Simulation summary

## P2 Sr1 Zn2 [No. 139]
DFT (r2SCAN) results
bulk modulus: 63 GPa

## Ca2CeThP4 [P2/m]
r2SCAN+rVV10 results
energy above hull: 2 meV/atom
cohesive energy: 5.23 eV/atom
density: 4.79 g/cm³
formation energy with spin-orbit coupling: -1.572 eV/atom

## F8 Pb2 W1 [No. 2]
r2SCAN+U+rVV10 results
energy above hull: 0.0 meV/atom
density: 7.94 g/cm³

## Ba4 O12 Pt1 Ti3 [No. 156]
DFT (r2SCAN) results
electron mass (in the ab plane): 2.0 m_e

## Co16 Ge7 Zr6 [No. 225]
DFT (r2SCAN) results
largest spin moment within a sphere: 1.37 μB
best other order less best altermagnet: -74 meV per magnetic atom

## Ag2 Ca3 Mg1 [No. 123]
DFT (r2SCAN) results
plasma frequency: 5.52 eV
rms Fermi velocity: 6.29 ×10⁵ m/s
resistivity times mean free path: 11.5 ×10⁻¹⁶ Ω m²
lowest plasma frequency: 5.40 eV
highest plasma frequency: 5.59 eV
resistivity times mean free path along best axis: 11.2 ×10⁻¹⁶ Ω m²

## Be1 Ca1 O5 Te1 [No. 15]
DFT (r2SCAN) results
electrons per atom (filled shells, Te 5s): 0.7
band centre from the valence band top (filled shells, Te 5s): -9.65 eV
electrons per atom (filled shells, Te 5p): 1.3
band centre from the valence band top (filled shells, Te 5p): -5.56 eV
electrons per atom (filled shells, O 2p): 5.1
band centre from the valence band top (filled shells, O 2p): -2.29 eV

## Ba$_{2}$YTaO$_{6}$ (barium yttrium tantalate) [No. 12]
hybrid DFT (HSE06) results
calculated band gap: 5.08 eV
measured: Ba2YTaO6 (Fm-3m): band gap = 4.6 eV (powder, diffuse reflectance)

## SrCu4Al6 [P-6m2]
DFT (r2SCAN) results
states at the Fermi level: 0.24 per eV per atom

## PtAu2Sn3 [R-3c]
DFT (r2SCAN) results
volume: 21.9 Å³/atom

## Au1 Ge2 Pd1 [No. 11]
DFT (r2SCAN) results
electrons per atom (filled shells, Pd 4d): 9.3
band centre from the Fermi level (filled shells, Pd 4d): -3.72 eV
electrons per atom (filled shells, Au 5d): 9.6
band centre from the Fermi level (filled shells, Au 5d): -5.11 eV
electrons per atom (filled shells, Ge 4s): 1.6
band centre from the Fermi level (filled shells, Ge 4s): -8.56 eV

## Na3VSiO4(BO3) [P21/m]
r2SCAN+U results
electron density of states mass: 15 m_e
effective density of conduction states at 300 K: 1.5e+21 per cm³
distance to the next conduction band of its spin: 0.00 eV
hole mass: 17 m_e
hole density of states mass: 12 m_e
effective density of valence states at 300 K: 9.8e+20 per cm³

## Al1 Pd5 [No. 189]
DFT (r2SCAN) results
absorption of a small sphere in water (400 to 700 nm): 18 μm²/μm³
absorption of a small sphere in water (700 to 1350 nm): 4.1 μm²/μm³

## Ag4 Ga4 Mg1 [No. 12]
DFT (r2SCAN) results
remark: metallic, and in good metals electrons carry most of the heat
density: 7.61 g/cm³
hydrostatic bulk modulus: 67.0 GPa
Debye temperature: 168 K
minimum lattice thermal conductivity: 0.49 W/(m K)

## Hg(NH2)Cl [Pmma]
r2SCAN+rVV10 results
volume: 14.9 Å³/atom

## DyHo2YN4 [P2/m]
DFT (r2SCAN) results
remark: 4f levels left out
energy above hull: 2 meV/atom
density: 9.15 g/cm³